First-principles data

Calculations on the (11-20) surface of YHfN2 (R-3m) (6.5 Å film) with r2SCAN meta-GGA yield a calculated band gap of 0.0 eV. Calculations on BaSrIrGa (R3m) with DFT (PBEsol) yield a calculated band gap of 0.0 eV. Calculations on a thin film exposing the (101̄0) face of VIrGa (roughly 12 angstroms thick, using the ordered phase's crystallographic axes, outermost gallium atoms replaced by indium) with HSE06 hybrid DFT yield a calculated band gap of 0.0 eV. With DFT-LDA, we obtain for BaMg₂P₂O₈ (P3̄, #147) a calculated band gap of 4.8 eV. Calculations on a thin film exposing the (010) face of VNi₂Ge (roughly 8 angstroms thick, using the ordered phase's crystallographic axes, outermost nickel atoms replaced by cobalt) with HSE06 hybrid DFT yield a calculated band gap of 0.0 eV. Calculations on Ta₂Rh (I4/mcm, #140) with DFT (PBEsol) yield a calculated band gap of 0.0 eV. Calculations on the (100) surface plane of Pd₂Au₈Al (C2/m, #12) (20.7-Å-thick slab) with HSEsol yield a calculated band gap of 0.0 eV. With HISS, we obtain for a thin film exposing the (010) face of SiS₂ (around 12 angstroms thick, outermost sulfur swapped out for selenium) a calculated band gap of 3.6 eV. Calculations on Cu₂CdSiTe₄ (Pmn2₁, #31) with HSE06 hybrid DFT yield a calculated band gap of 1.4 eV. With r2SCAN meta-GGA, we obtain for the (001) surface plane of CuPtSb (Cmce, #64) (12.9-Å-thick slab) a calculated band gap of 0.0 eV. Calculations on a 2D form of SnGeS₃ (P2₁/c, #14) (number of layers: 2) with HSE06@PBE yield a calculated band gap of 2.4 eV. Experimentally, bulk SnGeS3 (P21/c) has a band gap of 2.23 eV. With HSE06 hybrid DFT, we obtain for the (001) surface plane of HoVO₄ (I4₁/a, #88) (5.5-Å-thick slab) a calculated band gap of 4.7 eV. In the lab, bulk HoVO4 (I41/amd) shows a band gap of 3.79 eV (optical absorption). With HSE06 hybrid DFT, we obtain for Sc₅SiSe₂S₂ (C2/m, #12) a calculated band gap of 0.0 eV. Calculations on BaVAs₂O₈ (C2/m, #12) with HSE06 hybrid DFT yield a calculated band gap of 2.8 eV. Calculations on a 2D form of Nb₂CSe₂ (R3̄m, #166) (number of layers: 2) with rVV10 yield a calculated band gap of 0.0 eV. With HSEsol, we obtain for the (010) surface plane of TaV₅C₆ (C2/m, #12) (4.4-Å-thick slab) a calculated band gap of 0.0 eV. With DFT (PBEsol), we obtain for the (010) surface plane of In₃As₂Sb (Cmc2₁, #36) (11.4-Å-thick slab) a calculated band gap of 0.5 eV. Calculations on the (100) surface plane of Cu₂InSn (Pmmn, #59) (6.1-Å-thick slab) with HISS+SOC yield a calculated band gap of 0.0 eV. With r2SCAN meta-GGA, we obtain for the (010) surface plane of Cu₂CdSiSe₃Te (Cm, #8) (8.2-Å-thick slab) a calculated band gap of 1.7 eV. With HSE06 hybrid DFT, we obtain for the (100) surface plane of PdZn₃ (I4/mmm, #139) (9.2-Å-thick slab) a calculated band gap of 0.0 eV. Calculations on Ca₅N₂SeS (Cm, #8) with HSE06 hybrid DFT yield a calculated band gap of 2.2 eV. With HSE06 hybrid DFT, we obtain for Hf₃MoRu₂ (P4/mmm, #123) a calculated band gap of 0.0 eV. With r2SCAN meta-GGA, we obtain for HgAl₄Sb₄Te (Cm, #8) a calculated band gap of 1.2 eV. Calculations on MgZrCo (Cmcm, #63) with rVV10 yield a calculated band gap of 0.0 eV.